DFT results

* InCu₇ (Fm3̄m, #225), in the Pt₇In lattice: vdW-DF-C09 density of states within about 0.2 eV of the Fermi energy 0.253 states/eV per atom
* Bi₂AsSe₂ (C2/m, #12): DFT-r2SCAN theoretical band gap E_g 0.29 eV
* BiSI (P3m1, #156): GW (G0W0 from r2SCAN) theoretical smallest valence-to-conduction band gap at the same k-point 2.812 eV [experimental value: BiSI (Pnma): smallest direct gap 1.63 eV (room-temperature photoluminescence peak)]
* YCu3P (I4mm): DFT-PBEsol bulk modulus B_0 130 GPa
* Sr₆AsN (C2/m, #12), uniaxially strained by -3% along [100]: DFT (LDA) lowest Γ-point phonon frequency excluding acoustic modes (imaginary reported as negative) 52.17 cm-1
* TaLaBa₂O₆ (C2/m, #12): DD-r2SCANH theoretical band gap E_g 6.02 eV
* AuRh₃ (Pm3̄m, #221): LDA (VWN) (remark: doubtful: it includes the strain energy of another functional's geometry) ΔH_mix from the Fm3̄m end members Au and Rh 204.2 meV per atom
* Pb₄CGe₃ (P4̄m2, #115), +1.5% isotropic strain within the (001) plane: DFT-HSE06 theoretical band gap E_g 0.00 eV
* ScYGe₂O₇ (C2, #5), -2.4% isotropic strain within the (001) plane: DFT-PBEsol lowest Γ-point phonon frequency excluding acoustic modes (imaginary reported as negative) 33.72 cm-1
* AlAgSe₂ (P3m1, #156), uniaxially strained by +1.5% along [11̄00]: DFT-r2SCAN lowest Γ-point phonon frequency excluding acoustic modes (imaginary reported as negative) 39.11 cm-1
* KBSiS₄ (I4̄, #82): DFT-r2SCAN (remark: doubtful) m_h* (harmonic average over directions) 1.349 m₀
* CrNb₇ (Cmmm, #65): SevenNet-0 (machine-learned potential) volume 17.6 Å³ per atom
* Cd₄Se₃Te (R3m, #160): DFT-PBEsol volume 29.6 Å³ per atom
* Cd₃Pb₂SSe₄ (Imm2, #44): DFT-PBEsol (remark: doubtful) static relative permittivity 35.2
* Y₂TeS (R3m, #160): OFR2 volume 24.2 Å³ per atom
* Au2ZnGe (Fm-3m): DFT-PBEsol density of states within about 0.2 eV of the Fermi energy 0.457 states/eV per atom, Fermi velocity averaged over the Fermi surface 8.752 10⁵ m/s, Drude plasma energy ħω_p averaged over directions 8.078 eV, mean ρ_0 × λ over crystal directions 7.486 10⁻¹⁶ Ω m²
* In₂CdSiP₄ (I4̄2m, #121): DFT-PBEsol elastic Debye temperature θ_D 329.8 K
* Al₂AgCuCo₄ (Cmmm, #65): PBEsol+SOC density of states within about 0.2 eV of the Fermi energy 1.459 states/eV per atom, maximum atom-resolved spin moment 1.112 μ_B, magnitude of the largest atomic orbital magnetic moment 0.098 μ_B
* Mg₃SiO (Pm3̄m, #221): DFT-r2SCAN theoretical density 2.652 g/cm^3, mean distance to the closest neighbouring atom 2.265 angstrom, lattice parameter along the a axis 4.184 angstrom, ⟨d⟩ from the Si site to its 12 NNs 2.959 angstrom
* AlCuNiZr (P6₃mc, #186): vdW-DF3-opt1 density of states within about 0.2 eV of the Fermi energy 0.604 states/eV per atom
* Fe₂Ir₂CaSrSi₄ (C222, #21): DFT-HSE06 formation enthalpy -0.45 eV atom⁻¹
* Cd₂Si₂PSbAs₂ (C2, #5), uniaxially strained by +2% along [010]: DFT-PBEsol lowest Γ-point phonon frequency excluding acoustic modes (imaginary reported as negative) 44.72 cm-1
* Sn₂CdPbSb₄ (I4̄, #82): DFT-r2SCAN density of states within about 0.2 eV of the Fermi energy 0.305 states/eV per atom
* BiYOS₂ (Ima2, #46): mBEEF (remark: doubtful: the cell and its end members may not have kept one structure) energy of mixing ΔE_mix (reference states: Bi₂OS₂ and Y₂OS₂, both in space group Ibam) -2.096 meV per atom
* AlNaS₂ (C2, #5): r2SCANh theoretical band gap E_g 4.47 eV
* Ag3As (Pmmn): DFT-HSE06 formation enthalpy 0.05 eV atom⁻¹
* AlInZr₂C (P4/mmm, #123): PET-OMAD-S (machine-learned potential) formation enthalpy -0.44 eV atom⁻¹
* Sn2ClF5 (I4mm): DFT-r2SCAN volume 22.2 Å³ per atom
* Ca₂TeF₂ (I4/mmm, #139): DFT-PBEsol theoretical smallest valence-to-conduction band gap at the same k-point 2.392 eV
* K₃SeO₄H (P4̄3m, #215): r2SCAN+D4 average electron effective mass 1.72 m₀
* Pd₂Si (I4/mmm, #139): DFT-r2SCAN density of states within about 0.4 eV of the Fermi energy 0.442 states/eV per atom, ω_max(Γ) of the simulation cell 352.0 cm-1
* SnLiCsBr₄Cl₂ (C2, #5): optB88-vdW theoretical smallest valence-to-conduction band gap at the same k-point 2.183 eV